Computed values

Within PET-OMat-S (machine-learned potential), Ti6Fe3CoZn2 [I4mm] is found to have a ΔEf of -0.33 eV per atom.
Mg₂TaN₃ [No. 12] was studied in r²SCAN+rVV10 (remark: doubtful: it includes the strain energy of another functional's geometry), where its ΔEf equals -1.42 eV per atom.
Within MACE-MPA-0 (machine-learned potential), Cu2Al2STe3 [C2] is found to have a ΔEf of -0.45 eV per atom.
Ba₂AuO₄ [No. 139] was studied in DFT (LDA) (remark: doubtful: it includes the strain energy of another functional's geometry), where its ΔEf equals -1.88 eV per atom.
Within DFT-r2SCAN, Pb₅S₂SeTe₂ [No. 44] is found to have a ΔEf of -0.59 eV per atom.
Within DFT-HSE06, TiBi4 [P4/mcc] (remark: doubtful: it includes the strain energy of another functional's geometry) is found to have a ΔEf of -0.05 eV per atom.
HfZn₂Ga₂ [No. 63] was studied in DFT-r2SCAN, where its ΔEf equals -0.30 eV per atom.
Mg2HfZr3In2 [Fmmm] was studied in MS0 (remark: doubtful: it includes the strain energy of another functional's geometry), where its ΔEf equals -0.23 eV per atom.
Sc₄C₂SbTe [No. 187] was studied in PET-MAD-S 1.6 (machine-learned potential), where its ΔEf equals -0.98 eV per atom.
Nb₂SnTe₆ [No. 12] was studied in DFT-HSE06 (remark: doubtful: it includes the strain energy of another functional's geometry), where its ΔEf equals -0.40 eV per atom.
TiNb₂Mo₃ [No. 38] was studied in PET-MAD-S 1.6 (machine-learned potential), where its ΔEf equals -0.08 eV per atom.
monoclinic vanadium ditelluride [No. 12] was studied in PET-OMat-S (machine-learned potential) (remark: doubtful: it includes the strain energy of another functional's geometry), where its ΔEf equals -0.33 eV per atom.
barium hexafluorohafnate [No. 67] was studied in DFT-HSE06 (remark: doubtful: two programs disagree under PBEsol), where its ΔEf equals -4.08 eV per atom.
TiNb₂Ge₆ [No. 21] was studied in DFT-PBEsol, where its ΔEf equals -0.48 eV per atom.
Hf6GaP2 [P-62m] was studied in DFT-r2SCAN, where its ΔEf equals -0.83 eV per atom.
Within r²SCAN+rVV10, Cr5Al [P4/mmm] (remark: doubtful: it includes the strain energy of another functional's geometry) is found to have a ΔEf of -0.06 eV per atom.
Within r²SCAN-L, ScHf₂Zr₄ [No. 166] (remark: doubtful: it includes the strain energy of another functional's geometry) is found to have a ΔEf of 0.01 eV per atom.
Within DFT (LDA), MgHgZn2Se4 [I-4] is found to have a ΔEf of -0.67 eV per atom.
LuScMn2Fe2C4 [C2] was studied in DFT-PBEsol, where its ΔEf equals -0.41 eV per atom.
SrNi₄P₂ [No. 136] was studied in DFT-PBEsol, where its ΔEf equals -0.64 eV per atom.
SrPbHf2O6 [Cm] was studied in DFT-PBEsol, where its ΔEf equals -2.97 eV per atom.
Within PET-MAD-S 1.6 (machine-learned potential), α2-trititanium aluminide is found to have a ΔEf of -0.32 eV per atom. In experiments on it, the formation enthalpy is -100 kJ/mol.
Hf₂Te₃Se [No. 6] was studied in MACE-MPA-0 (machine-learned potential) (remark: doubtful: it includes the strain energy of another functional's geometry), where its ΔEf equals -0.97 eV per atom.
Within BEEF-vdW, Cs₄Mg₂SnSi [No. 38] is found to have a ΔEf of -0.05 eV per atom.
Within DFT-PBEsol, KGdTe2 [R-3m] is found to have a ΔEf of -1.40 eV per atom.
Within DFT (LDA), Ti2NiSi2 [P4/mbm] (remark: doubtful: it includes the strain energy of another functional's geometry) is found to have a ΔEf of -0.81 eV per atom.
Within DFT (LDA), SrY₂F₈ [No. 12] (remark: doubtful: it includes the strain energy of another functional's geometry) is found to have a ΔEf of -4.35 eV per atom.
CdHg₂ZnS₄ [No. 156] was studied in DFT-r2SCAN, where its ΔEf equals -0.54 eV per atom.
cesium hexabromouranate(IV) [No. 225] was studied in DFT-r2SCAN, where its ΔEf equals -2.00 eV per atom.
Within MACE-MPA-0 (machine-learned potential), Ba₂Pb₂Ta₃NbO₁₂ [No. 107] is found to have a ΔEf of -2.59 eV per atom.
Within LDA+SOC, InSn₂ [No. 139] (remark: doubtful: it includes the strain energy of another functional's geometry) is found to have a ΔEf of 0.04 eV per atom.
Within WC, Cu4AlGa3O8 [C2/m] (remark: doubtful: it includes the strain energy of another functional's geometry) is found to have a ΔEf of -1.56 eV per atom.